Simulation summary

| formula | space group | method | cell volume per atom [Å3/atom] | expt. |
|---|---|---|---|---|
| Pu1 Sb1 | Fm-3m | BEEF-vdW | 31.8 | volume 30.39 Å³/atom (diffraction) |
| Al1 Au2 Ga1 S4 | I222 | rev-vdW-DF2 | 21.5 | - |